Simulation summary

According to PBE, rock-salt TiN (Fm-3m) (-3.6% uniaxial strain along [110], other dimensions held) (remark: without LO-TO splitting) has an ω_max(Γ) of 567 cm^-1. According to PBEsol, yttrium hexaboride (Pm-3m) ((001) plane strained biaxially by +1.5%) has an electronic DOS in a window of about ±0.2 eV centered on the Fermi energy of 0.125 states/eV per atom, a strain energy of 6.493 meV per atom and a mean in-plane normal stress in the tension-positive convention of 6.961 GPa. At the PBEsol level, cadmium oxide (Fm-3m) (ε_[111] = +0.8%, uniaxial) shows an atomic volume of 13 Å3/atom. Experiment gives unstrained CdO (Fm-3m) a volume of 12.94 Å³/atom (diffraction). At the PET-OMAD-S (machine-learned potential) level, In3P2As (P3m1) shows an atomic volume of 26 Å3/atom. At the optB88-vdW level, niobium monocarbide (P-6m2) (same cell size and shape as NbN) (remark: without LO-TO splitting) shows an ω_max(Γ) of 542 cm^-1. In experiments on unstrained NbC (Fm-3m), the zone-centre TO phonon is 567 cm⁻¹ (zone-centre optical mode, TO and LO not distinguished). At the r²SCAN level, γ′-Co3Ta (ε_[001] = +1%, uniaxial) shows an atomic volume of 12 Å3/atom. As measured, unstrained Co3Ta (Pm-3m) has a volume of 12.36 Å³/atom (diffraction). According to PBEsol, cubic ReO3 (Pm-3m) (at 20 GPa) has a min. optical phonon freq. at Γ (imag. as negative) of 356.6 cm^-1. According to LDA, tetragonal platinum(II) sulfide (uniaxial ε_[001] = +3%, ε_⊥ = 0) (remark: doubtful: the gap is so narrow that the bands may be crossed or inverted) has a calculated bandgap of 0.0 eV. In the lab, unstrained PtS (P42/mmc) shows a band gap of 0.64 eV (thermal gap). According to PET-OMAD-S (machine-learned potential), Mg6BiAs3 (magnesium bismuth arsenide) (Cm) has a modulus of rigidity (Hill average) of 18.72 GPa, a Young's modulus (Voigt–Reuss–Hill average) of 49.38 GPa, a highest zone-center phonon frequency of the computed cell of 323.8 cm^-1, an energy relative to the composition-weighted average of Mg3Bi2 and Mg3As2 in their P-3m1 forms of 23.95 meV per atom, a VRH Poisson's ratio of 0.319 and a longitudinal sound velocity v_l (polycrystalline) of 4.089 km/s. At the PET-OMAD-S (machine-learned potential) level, PtSi (Pmma) shows an atomic volume of 14 Å3/atom. Experiment gives PtSi (Pnma) a volume of 14.95 Å³/atom (diffraction). According to PBEsol, lithium calcium germanate (I-42m) has a min. optical phonon freq. at Γ (imag. as negative) of 182.7 cm^-1, a directionally averaged lattice thermal conductivity κ_L at room temperature of 6.994 W/mK, a lattice contribution to the thermal conductivity normal to the c axis at room temperature of 8.008 W/mK, a c-axis lattice thermal conductivity at room temperature of 4.965 W/mK and an average κ_L at room temperature (isotopically pure) of 7.122 W/mK. According to PBEsol, Na2O (Fm-3m) (remark: doubtful) has a min. optical phonon freq. at Γ (imag. as negative) of 239.2 cm^-1, a directionally averaged lattice thermal conductivity κ_L at room temperature of 8.449 W/mK and an average κ_L at room temperature (isotopically pure) of 8.450 W/mK.